Calculated properties

AlB5P6 [Cm, No. 8]
functional: HSE06@PBE
calculated direct band gap: 2.211 eV

W3MoS2Se6 [Pm], +3% uniaxial strain along [010], other dimensions held
functional: HSE06@PBE
calculated direct band gap: 1.748 eV

SnHfSi2O8 [Imm2], +1.6% biaxial strain in the (001) plane
functional: GLLB-SC
calculated direct band gap: 5.526 eV

YIn3Al2N6 [Cm, No. 8]
functional: PBE
calculated direct band gap: 0.922 eV

SnS2 [Fd-3m, No. 227]
functional: r2SCANh
calculated direct band gap: 2.065 eV
expt.: SnS2 (CdI2 type, P-3m1): smallest direct gap 2.88 eV (single crystal, forbidden direct transitions, optical absorption)

PtZrSSe3, 2D slab, isotropic in-plane strain of +0.75%
functional: HSE06@PBE
calculated direct band gap: 1.722 eV

HgZnS2 [P3m1]
functional: GLLB-SC
calculated direct band gap: 1.065 eV

PbHgTe2 [R3m, No. 160], (0001) biaxial strain, ε_∥ = +3.6%, ε_⊥ = 0
functional: GLLB-SC
calculated direct band gap: 0.659 eV

beta-Li3VO4, pressurized to 12 GPa
functional: HSE06
calculated direct band gap: 4.829 eV
expt.: Li3VO4 (Pmn21) at ambient pressure: optical gap 3.87 eV (single crystal, UV-visible transmission edge)

cubic perovskite RbZnF3 [Pm-3m, No. 221]
functional: GW (G₀W₀@PBE)
calculated direct band gap: 8.600 eV

GeSe [Fm-3m, No. 225], constrained to the SnSe lattice
functional: HSE06
calculated direct band gap: 0.746 eV
expt.: unstrained GeSe (orthorhombic layered, Pnma): smallest direct gap 1.21 eV (300 K, photoreflectance)

GaAlNP [Pmc21], +1.5% biaxial strain in the (001) plane
functional: r2SCAN
calculated direct band gap: 0.658 eV

w-AlN
functional: PBE
calculated direct band gap: 4.007 eV
expt.: band gap 6.2 eV (adamantine, 300 K)

zinc blende GaSb [F-43m, No. 216], constrained to the AlSb lattice
functional: HSE06
calculated direct band gap: 0.609 eV
expt.: unstrained GaSb (F-43m): band gap 0.8 eV (80 K, optical absorption edge)

BScN2 [P-4m2, No. 115]
functional: SCAN
calculated direct band gap: 0.988 eV

W2Mo2Se7Te [Pm], -1.5% biaxial strain in the (100) plane
functional: rev-vdW-DF2
calculated direct band gap: 1.124 eV

ordered W0.5Mo0.5S0.5Se1.5 [P3m1, No. 156], ε_biax = -2.25% in the (0001) plane
functional: GFN1-xTB (tight binding)
calculated direct band gap: 1.754 eV

Hf4S7Se [P3m1], -2.25% biaxial strain in the (0001) plane, other dimensions held
functional: HSE06@PBE
calculated direct band gap: 1.509 eV

HfSiO4 [P-3m1]
functional: HSE06@PBE
calculated direct band gap: 5.470 eV

orthorhombic MgSiN2, (001) biaxial strain, ε_∥ = +1.6%, ε_⊥ = 0
functional: PBE
calculated direct band gap: 4.126 eV
expt.: MgSiN2 (Pna21): smallest direct gap 6.35 eV (film, optical transmittance)

zinc blende AlAs [F-43m, No. 216], ε_biax = -1% in the (001) plane
functional: LDA (VWN)
calculated direct band gap: 1.829 eV
expt.: unstrained AlAs (F-43m): smallest direct gap 3.0 eV (298 K)

CdSbAlS4 [I-4, No. 82], pressurized to 1.5 GPa
functional: r2SCAN+D3(BJ)
calculated direct band gap: 1.468 eV

InSe [R3m, No. 160], pressurized to 1.5 GPa
functional: HSE06@PBE
calculated direct band gap: 0.972 eV
expt.: InSe (rhombohedral, R3m) at ambient pressure: smallest direct gap 1.35 eV

ordered GaAl0.5In0.5O3 [Cm, No. 8]
functional: PBE+D3
calculated direct band gap: 2.188 eV